First-principles data

[hybrid DFT (HSE06)] PbSiO4 (I-4): calculated band gap = 3.62 eV
[hybrid DFT (HSE06)] monoclinic AlSc₃GeO₈ (Cm): calculated band gap = 5.21 eV
[hybrid DFT (HSE06)] orthorhombic PdNb₂Si₂ (Immm), +1.5% uniaxial strain along [100]: calculated band gap = 0.00 eV
[hybrid DFT (HSE06)] Cs2MoOF5 (I4mm), -3.6% biaxial strain in the (001) plane: calculated band gap = 3.23 eV
[DFT (LDA)] NaGaSe2O8 (C2/m), on the lattice of AgGaSe2O8: calculated band gap = 2.55 eV
[HSEsol] hexagonal InHf₄GeN₂ (P6̄m2), on the lattice of Hf4InSnN2: calculated band gap = 0.00 eV
[hybrid DFT (HSE06)] monoclinic Sn₃Ge₃Se₂Te₄ (Cm), at 3 GPa: calculated band gap = 0.40 eV
[HISS] Na2AgTlCl6 (R3): calculated band gap = 2.98 eV
[HISS] TiAgF6 (P-1), +1.5% biaxial strain in the (001) plane: calculated band gap = 3.88 eV
[DFT (r2SCAN)] rock-salt SnSe (Fm-3m), -4.5% uniaxial strain along [111], other dimensions held: calculated band gap = 0.00 eV; vs observed: unstrained SnSe (orthorhombic (GeS-type, Pnma)): band gap = 0.89 eV (single crystal, 300 K, optical absorption)
[DD-RSH-CAM] rhombohedral TeSeO₆ (R3̄): calculated band gap = 3.54 eV
[optB88-vdW] orthorhombic Au₂Si (Cmcm): calculated band gap = 0.00 eV
[hybrid DFT (HSE06)] monoclinic ZnV₂O₆ (zinc metavanadate) (C2), +5.4% shear strain between [010] and [001]: calculated band gap = 4.09 eV; vs observed: unstrained ZnV2O6 (C2/m): band gap = 2.09 eV (powder, diffuse reflectance)
[hybrid DFT (HSE06)] trigonal GaSrNaF₆ (P312): calculated band gap = 8.53 eV
[DFT (PBEsol)] tetragonal tungstia (P4/ncc), -3% uniaxial strain along [110]: calculated band gap = 1.25 eV; vs observed: unstrained WO3 (phase not stated): band gap = 2.8 eV (orthorhombic)
[SCAN0] tetragonal TiRb₂Cl₄Br₂ (I4/mmm), +0.8% biaxial strain in the (001) plane: calculated band gap = 4.04 eV
[DFT (r2SCAN)] MgCdZn2S4 (R3m), -3.6% uniaxial strain along [11-20], other dimensions held: calculated band gap = 2.14 eV
[DD-r2SCANH] CdAs2 (I4122): calculated band gap = 1.01 eV; vs observed: band gap = 1.0 eV (298 K)
[PBEsol+D3(BJ)] rhombohedral Cd₃Mg₂S₄Se (R3m), +1.5% biaxial strain in the (10-10) plane, other dimensions held: calculated band gap = 0.95 eV
[hybrid DFT (HSE06)] tetragonal NiCo₂W (P4/mmm): calculated band gap = 0.00 eV
[TPSS] tetragonal CuAgHf₄ (P4/mmm): calculated band gap = 0.00 eV
[SOGGA11] D022 VPt3 (I4/mmm), -0.75% uniaxial strain along [110]: calculated band gap = 0.00 eV
[hybrid DFT (HSE06)] Sr2MgO2ClBr (I4mm): calculated band gap = 5.32 eV
[hybrid DFT (HSE06)] triclinic LuO₂ (P1̄), on the lattice of YO2: calculated band gap = 0.00 eV
[mTASK] orthorhombic TlKS₃ (Cmc2₁), +2.25% shear strain between [001] and [010]: calculated band gap = 2.10 eV
[DFT (r2SCAN)] Si (Ia-3), -2.4% biaxial strain in the (001) plane: calculated band gap = 0.00 eV; vs observed: unstrained Si (Ia-3): band gap = 0.03 eV (far-infrared transmission)
[hybrid DFT (HSE06)] h-Al₂Ti, +4.5% shear strain between [100] and [001]: calculated band gap = 0.00 eV
[hybrid DFT (HSE06)] orthorhombic GaInB₂As₄ (Amm2): calculated band gap = 0.68 eV
[BEEF-vdW] orthorhombic AgIrCaBaN (Imma), +1% biaxial strain in the (001) plane: calculated band gap = 0.00 eV
[DFT (PBEsol)] rhombohedral SnInZn₃Se₂ (R3̄m), on the lattice of Ni3InSnSe2: calculated band gap = 0.00 eV
[hybrid DFT (HSE06)] rhombohedral InNa₂AsI₆ (R3): calculated band gap = 1.54 eV
[r2SCANh] trigonal PbClBr (P3m1): calculated band gap = 3.53 eV